Simulation summary

compound	symmetry	system	functional	remark	highest optical phonon frequency at Γ [cm^-1]	observed
InGa3P2Bi2	Amm2	-	SevenNet-0 (machine-learned potential)	doubtful: it relaxed to a cell whose proportions differ from the given one's by over 8%; without LO-TO splitting	297	-
CaCuPtSi2	I-4m2	-	hybrid DFT (HSE06)	without LO-TO splitting	403	-
PtPb$_2$	Fm$\bar{3}$m	-	SOGGA	without LO-TO splitting	107	-
NiCu$_3$Al$_2$	Cmmm	-	SevenNet-0 (machine-learned potential)	without LO-TO splitting	314	-
HfRuC	P$\bar{6}$2m	-	PET-OMAD-S (machine-learned potential)	without LO-TO splitting	456	-
KSmSe2	R-3m	at 1.5 GPa	CHGNet 0.3.0 (machine-learned potential)	without LO-TO splitting	145	-
full-Heusler NbFe2Al	Fm-3m	-1% biaxial strain in the (110) plane	DFT (r2SCAN)	without LO-TO splitting	362	-
AuAsTe	Cm	-	HSE06+D3(BJ)	without LO-TO splitting	231	-
HfTi$_2$N$_2$	Immm	7.5 GPa	PET-OMat-S (machine-learned potential)	without LO-TO splitting	623	-
ordered Mg$_{0.75}$Hg$_{0.25}$S	P$\bar{4}$3m	-	DFT (r2SCAN)	without LO-TO splitting	348	-
rhombohedral GeTe	-	[1$\bar{1}$00] axis strained uniaxially by -0.5%	DFT (PBEsol)	without LO-TO splitting	122	unstrained GeTe (rhombohedral, R3m): highest zone-centre phonon = 123 cm⁻¹ (A1 mode, Raman)
LaTi$_3$	Cmmm	-	DFT (PBEsol)	without LO-TO splitting	215	-
Sc$_4$In$_3$N$_7$	R$\bar{3}$m	-	DFT (PBEsol)	without LO-TO splitting	627	-
InGa$_2$AlP$_2$As$_2$	Cm	-	SevenNet-0 (machine-learned potential)	without LO-TO splitting	377	-
1T-HfSe2	P-3m1	-0.8% uniaxial strain along [11-20]	HSE06+D3(BJ)	without LO-TO splitting	236	-
B$_2$NP	R3m	under biaxial strain of +4.5% in the (10$\bar{1}$0) plane	DFT (r2SCAN)	without LO-TO splitting	918	-
MgPb3O4	P-43m	-	DFT (PBEsol)	without LO-TO splitting	440	-
ordered Cd$_{0.875}$Zn$_{0.125}$Se	P3m1	-	Stillinger-Weber (force field)	without LO-TO splitting	308	-
Mg$_4$SbPN$_6$	Cm	-	DFT (PBEsol)	without LO-TO splitting	928	-
NbTi$_3$Ge$_2$	I4mm	-	DFT (r2SCAN)	without LO-TO splitting	362	-
LaFCl$_2$	C2/c	-	SevenNet-0 (machine-learned potential)	without LO-TO splitting	409	-
2H-SnS2	P-3m1	-	r2SCAN+D3(BJ)	without LO-TO splitting	345	highest zone-centre phonon = 339 cm⁻¹ (single crystal, room-temperature far-infrared reflectivity)
chalcopyrite ZnSnN$_2$	-	-	DFT (PBEsol)	without LO-TO splitting	638	-
VRuPtAu	Pmmm	-	MACE-MPA-0 (machine-learned potential)	without LO-TO splitting	205	-